PBE+D3 gives FeBr2 (P-3m1, #164) (remark: D3 may have made this false) a volume of 24.2 Å³/atom. Experiment gives it a volume of 25.63 Å³/atom (293 K, diffraction).